First-principles data

1. BaAlGe (I41md, tetragonal): r2SCAN meta-GGA density of states within about 0.2 eV of the Fermi level 0.591 states/eV per atom
2. B2 RuZr (Pm-3m, cubic): DFT (PBEsol) (remark: doubtful) resistivity at 300 K 6.4 μΩ cm
3. InYAl2N4 (I-4, tetragonal): DFT (PBEsol) calculated band gap 1.79 eV
4. LiBaBi (P63/mmc, hexagonal): DFT (PBEsol) hole mass (harmonic mean over directions) 0.112 m_e, shear modulus (Hill average) 23.01 GPa, Young's modulus (Hill average) 54.90 GPa, elastic constant C11 66.70 GPa, elastic constant C12 12.06 GPa
5. rutile tin dioxide (P42/mnm, tetragonal), rutile-type starting structure: DFT (PBEsol) lowest optical phonon at the zone centre (negative if imaginary) 103.2 cm⁻¹, mean lattice thermal conductivity at 300 K 38.21 W/(m K), lattice thermal conductivity across the c axis at 300 K 31.95 W/(m K), lattice thermal conductivity along the c axis at 300 K 50.73 W/(m K), mean lattice thermal conductivity at 300 K with a single isotope of each element 40.29 W/(m K) [observed: thermal conductivity 30.3 W/(m K) (ceramic, 311 K, 98% SnO2, bulk density 6.62 g/cm3), thermal conductivity 55 W/(m K) (rutile, in the basal plane), thermal conductivity 98 W/(m K) (along c, 300 K)]
6. zinc-blende cadmium sulfide (F-43m, cubic), (001) biaxial strain, ε = -2.4%: revTPSS calculated band gap 1.16 eV [observed: unstrained CdS (sphalerite, F-43m): band gap 2.42 eV (298 K)]
7. indium (I4/mmm, tetragonal), uniaxial strain ∥ [100]: +3%: DFT (PBE) density of states within about 0.2 eV of the Fermi level 0.468 states/eV per atom, mean Fermi velocity 14.13 10⁵ m/s, Drude plasma energy (mean over directions) 10.06 eV, resistivity times mean free path, ρλ (mean over directions) 7.412 10⁻¹⁶ Ω m², uniaxial stress, positive in tension 0.401 GPa [observed: unstrained In (I4/mmm): plasma energy 10.9 eV (unrestricted Drude plus two-Lorentz fit)]
8. delafossite copper aluminum oxide (R-3m, rhombohedral), uniaxial strain ∥ [11-20]: -0.75%: DFT (PBEsol) mean electron effective mass 0.69 electron masses